First-principles data

r2SCAN predicts that Hf3TaNi4InSn3 (P-4m2, No. 115) has an atomic volume of 18.4 A^3/atom.
r2SCAN gives PrIrSi (P4/nmm) an atomic volume of 21.3 A^3/atom.
r²SCAN+rVV10 predicts that MgReCN (P6_3mc, No. 186) has an atomic volume of 9.8 A^3/atom.
PBEsol predicts that Na2Ni3O7 (P-1, No. 2) has an atomic volume of 10.9 A^3/atom.
r2SCAN gives ZnTaN2 (R3m) an atomic volume of 11.2 A^3/atom.
r2SCAN predicts that Li2Hf3N4 (P6_3mc, No. 186) has an atomic volume of 10.7 A^3/atom.
r2SCAN predicts that HfZrGeO6 (P321, No. 150) has an atomic volume of 11.4 A^3/atom.
r²SCAN+U gives CaMnAlO4 (Pc) an atomic volume of 10.1 A^3/atom.
r2SCAN predicts that Lu6Zr21C26 (R-3m, No. 166) has an atomic volume of 13.6 A^3/atom.
r2SCAN predicts that B35 FeGe has an atomic volume of 14.7 A^3/atom. Measurements on FeGe (P213) find a volume of 12.89 Å³/atom (diffraction).
PBEsol predicts that MgAuIn (F-43m) has an atomic volume of 22.1 A^3/atom.
r²SCAN+rVV10 gives AgTa3V2O13 (C2, No. 5) an atomic volume of 12.2 A^3/atom.
r²SCAN+U predicts that Cs4Mo4(NSO3)(SO4)7 (P1, No. 1) has an atomic volume of 15.9 A^3/atom.
r2SCAN predicts that NiAs-type VS (P6_3/mmc, No. 194) (nonmagnetic calculation) has an atomic volume of 13.2 A^3/atom. As measured, VS (P63/mmc) has a volume of 14.21 Å³/atom (diffraction).
r2SCAN gives NaRhRuO4 (Pnma, No. 62) an atomic volume of 10.7 A^3/atom.
HSEsol gives AgInTeS (I2_12_12_1, No. 24) an atomic volume of 28.0 A^3/atom.
r2SCAN gives Ti4VC5 (I4/m, No. 87) an atomic volume of 9.8 A^3/atom.
r²SCAN+rVV10 gives Nb4C3Bi2 (P-3m1, No. 164) an atomic volume of 16.3 A^3/atom.
r2SCAN predicts that SrBeS2 (I-42d, No. 122) has an atomic volume of 20.2 A^3/atom.
PBE0 gives ScAlO3 perovskite an atomic volume of 9.2 A^3/atom. When it is measured, the volume is 9.30 Å³/atom (diffraction).
r²SCAN+rVV10 gives Ti3Sn3Os2O16 (Pmm2, No. 25) an atomic volume of 11.1 A^3/atom.
r2SCAN gives ThTa2 (P6_3/mmc, No. 194) an atomic volume of 22.7 A^3/atom.
optB86b-vdW gives CuSb16F47 (P1, No. 1) (nonmagnetic calculation) an atomic volume of 16.1 A^3/atom.
r²SCAN+rVV10 predicts that Li2C5O5·2H2O (C2/c, No. 15) has an atomic volume of 9.6 A^3/atom. Experiment gives it a volume of 10.04 Å³/atom (293 K, diffraction).
r²SCAN+rVV10 predicts that Na3InTe2 (Pn-3m, No. 224) has an atomic volume of 33.4 A^3/atom.
HSE06 predicts that Lu3TiV7PO24 (P1, No. 1) has an atomic volume of 11.3 A^3/atom.
r2SCAN gives UZrC2 (R-3m, No. 166) an atomic volume of 14.4 A^3/atom.
PBEsol gives K2Ni3O7 (P-1, No. 2) an atomic volume of 12.3 A^3/atom.
r²SCAN+rVV10 predicts that Mg2GeTe4 (Pnma, No. 62) has an atomic volume of 30.2 A^3/atom.
r2SCAN predicts that Co5Ir4 (Cmcm, No. 63) has an atomic volume of 12.5 A^3/atom.
r2SCAN predicts that YHfN2 (R-3m) has an atomic volume of 12.9 A^3/atom.
r2SCAN predicts that Cs2Ba4Ag2Au21 (C2/m, No. 12) has an atomic volume of 24.7 A^3/atom.